Within HSE06 hybrid DFT, CsK$_3$Cl$_4$ (space group Pm$\bar{3}$m) is found to have a computed band gap of 5.91 eV.

Within PBEsol+D3, γ-Si3N4 (space group Fd-3m) is found to have a computed band gap of 3.17 eV. When it is measured, the band gap is 5.05 eV (γ, spinel).

Within HSE06@PBE, a (001)-oriented surface of rutile HfO$_2$ (4.8 Å film) is found to have a computed band gap of 4.11 eV. Measurements on bulk HfO2 (phase not stated) find a band gap of 5.5 eV (bulk).

rock-salt RbF (space group Fm$\bar{3}$m) was studied in GGA-PBE, where its computed band gap equals 5.54 eV. In the lab, it shows a band gap of 10.3 eV.

Within HSEsol, CuSbS2 (space group Pnma) is found to have a computed band gap of 1.44 eV. When it is measured, the band gap is 1.5 eV (direct, p-type).

Within HSE06@PBE, a sheet of 1T-HfSe2 (space group P-3m1) (2 layers) is found to have a computed band gap of 1.20 eV. In the lab, bulk HfSe2 (CdI2 type, P-3m1) shows a band gap of 1.13 eV (indirect, optical absorption).

Within r2SCAN meta-GGA, Sn$_2$PbO$_4$ (space group P4$_2$/mbc) is found to have a computed band gap of 0.43 eV.

Within GGA-PBEsol, BaCaGe$_2$O$_6$ (space group P4/mmm) (remark: doubtful: the gap is so narrow that the bands may be crossed or inverted) is found to have a computed band gap of 0.03 eV.

A (10$\bar{1}$0)-oriented surface of SrAs (space group P$\bar{6}$2m) (14.3 Å film) was studied in GGA-PBEsol, where its computed band gap equals 0.00 eV.

Within GGA-PBEsol, the (10-10) surface of Zr2InC MAX phase (space group P63/mmc) (14.4 Å film) is found to have a computed band gap of 0.00 eV.

Within HSE06@PBE, a (11$\bar{2}$0)-oriented surface of In$_2$GaAlP$_4$ (space group P3m1) (6.1 Å film) is found to have a computed band gap of 1.85 eV. When bulk Al0.25Ga0.25In0.5P (alloy, F-43m) is measured, the band gap is 2.25 eV (disordered alloy, at direct-indirect crossover composition).

A (010)-oriented surface of SnGe (space group Imm2) (7.2 Å film, hydrogen-capped) was studied in DFT-LDA, where its computed band gap equals 0.35 eV.

ZrTiO$_4$ (space group P2$_1$/m) was studied in PBE0, where its computed band gap equals 5.16 eV. As measured, ZrTiO4 (alloy, Pbcn) has a band gap of 3.65 eV (diffuse reflectance at room temperature).

Within DFT-LDA, CrAlB$_3$ (space group Cm) is found to have a computed band gap of 0.00 eV.

Within HSE06@PBE, a (100)-oriented surface of monoclinic InGaO$_3$ (space group C2/m) (19.1 Å film) (remark: doubtful: the step to a band edge, which was taken from another method's bands, may not hold here) is found to have a computed band gap of 3.34 eV. In the lab, bulk InGaO3 (β-Ga2O3 type, C2/m) shows a band gap of 3.3 eV (approximate).

Within DFT-LDA, NaSbSeTe (space group R3m) is found to have a computed band gap of 0.76 eV.